First-principles data

AuInPd2Sn [P3m1, No. 156] by PET-MAD-S 1.6 (machine-learned potential) => elastic constant C44 23.21 GPa, Poisson's ratio (Hill average) 0.377, longitudinal speed of sound in a polycrystal 3.638 km/s, transverse speed of sound in a polycrystal 1.617 km/s, elastic Debye temperature 202.0 K
Br3IRb4 [Pm-3m, No. 221] by PET-OMAD-S (machine-learned potential) => formation energy -1.77 eV per atom
Lu2Na3S6Y [C2/m, No. 12] by DFT-LDA (remark: doubtful) => electron effective mass 0.47 electron masses
zinc blende beryllium telluride, at p = 4 GPa by PBEsol on HSE06 bands + spin-orbit coupling => electron mobility at 300 K (mean over directions) 640.5 cm²/(V s), hole mobility at 300 K (mean over directions) 886.4 cm²/(V s); vs experiment: BeTe (zincblende, F-43m) at ambient pressure: hole mobility 20 cm²/(V s) (298 K)
Mo2SbP [P-6m2] by r2SCAN meta-GGA => density of states within about 0.2 eV of the Fermi level 0.553 states/eV per atom, mean Fermi velocity 4.985 10⁵ m/s, shear modulus (Hill average) 104.8 GPa, Young's modulus (Hill average) 264.6 GPa, elastic constant C11 267.3 GPa, elastic constant C12 104.0 GPa
GaN3Sc2 [I4/mmm, No. 139], uniaxial [001] strain of -1.5% by DFT (PBEsol) => electron effective mass 0.24 electron masses
TiPdGe [F-43m] by DFT-LDA (remark: without LO-TO splitting) => highest zone-center phonon 260 cm⁻¹
wurtzite ZnO [P63mc], +2.25% uniaxial strain along [0001] by MACE-MPA-0 (machine-learned potential) => energy relative to the unstrained cell 2.863 meV/atom, uniaxial stress, positive in tension 3.356 GPa
Ag3Ga [P-3m1, No. 164] by DFT (PBE) => density of states within about 0.2 eV of the Fermi level 0.280 states/eV per atom, mean Fermi velocity 10.54 10⁵ m/s
BInP2 [P3m1, No. 156], in the GaBP2 lattice by DFT (PBEsol) => lowest optical phonon at the zone centre (negative if imaginary) -71.42 cm⁻¹
hexagonal lithium phosphide [P6_3/mmc, No. 194], biaxially strained by -2% in the (0001) plane by DFT (PBEsol) => lattice constant a 4.117 Å, density 1.559 g/cm³, shortest distance from P to its first shell of neighbours 2.377 Å, strain normal to the (0001) plane 0.166 %; vs experiment: unstrained Li3P (DO18, P63/mmc): a = 4.27, c = 7.6 Å; unstrained Li3P (Na3As type, P63/mmc): density 1.43 g/cm³ (298 K)
Ir2TiW [P4/mmm, No. 123] by PET-MAD-S 1.6 (machine-learned potential) => shear modulus (Hill average) 92.56 GPa, Young's modulus (Hill average) 245.4 GPa, elastic constant C11 414.6 GPa, elastic constant C12 138.7 GPa, elastic constant C13 145.4 GPa, elastic constant C33 421.7 GPa
rhombohedral silver antimony telluride by DFT-LDA => formation energy -0.07 eV per atom; vs experiment: AgSbTe2 (Fm-3m): formation enthalpy -44.5 kJ/mol (298 K, EMF)
HfTi2N3 [P-3m1] by SevenNet-0 (machine-learned potential) => lowest optical phonon at the zone centre (negative if imaginary) 119.4 cm⁻¹
LiIrGa2 [Fm-3m] by DFT (PBEsol) => formation energy -0.51 eV per atom
bismuth-I by DFT (PBEsol) (remark: doubtful) => density of states within about 0.2 eV of the Fermi level 0.066 states/eV per atom
vanadium trialuminide (VAl3) [I4/mmm, No. 139], in the TaAl3 lattice by DFT (PBE) => density of states within about 0.2 eV of the Fermi level 0.235 states/eV per atom, mean Fermi velocity 2.017 10⁵ m/s
rock-salt CaO [Fm-3m], at 20 GPa by rigid-ion Morse (force field) => volume 12.1 Å³ per atom; vs experiment: CaO (Fm-3m) at ambient pressure: volume 13.91 Å³/atom (diffraction)
Cu2La [P6/mmm, No. 191] by optB88-vdW => lowest optical phonon at the zone centre (negative if imaginary) 116.2 cm⁻¹
L10 AuCu [P4/mmm, No. 123] by DFT (PBEsol) (remark: without LO-TO splitting) => highest zone-center phonon 205 cm⁻¹
AlB2N2P [P3m1, No. 156], biaxially strained by -2% in the (0001) plane by MACE-MPA-0 (machine-learned potential) => energy relative to the unstrained cell 9.758 meV/atom, mean in-plane stress, positive in tension -8.300 GPa
3R-cuprous aluminate, at p = 8 GPa by vdW-DF => theoretical band gap 1.96 eV
stishovite (silicon dioxide), under uniaxial strain of +2% in the [110] direction, other dimensions fixed by DFT (PBEsol) => energy relative to the unstrained cell 5.547 meV/atom, uniaxial stress, positive in tension 11.09 GPa
cubic boron arsenide [F-43m, No. 216], biaxially strained by +2.4% in the (111) plane by r2SCAN meta-GGA => volume 14.3 Å³ per atom; vs experiment: unstrained BAs (F-43m): volume 13.63 Å³/atom (diffraction)